DFT results

rock salt calcium monotelluride was studied in r²SCAN+D3(BJ)-ATM, where its atomic volume equals 31.9 Å³ per atom. Measurements on it find a volume of 31.93 Å³/atom (diffraction). B6P (space group R-3m) was studied in PBE, where its lattice parameter a equals 5.994 Å, its unit cell dimension c equals 11.85 Å, its ρ_calc equals 2.589 g cm⁻³ and its mean NN distance equals 1.769 Å. In experiments on it, a = 5.984, c = 11.85 Å (rhombohedral) and the density is 2.599 g/cm³ (boron carbide type, 300 K, pycnometric). trigonal PdAu₂Sn (space group P3m1, no. 156) (at 8 GPa) was studied in LDA, where its density of states within about 0.2 eV of the Fermi energy equals 0.321 states/eV per atom. Within MACE-MPA-0 (machine-learned potential), monoclinic TaMoPt₄Si₆ (space group Pm, no. 6) (-1.6% uniaxial strain along [001]) is found to have an elastic strain energy of 2.834 meV per atom and a tension-positive uniaxial stress of -3.735 GPa.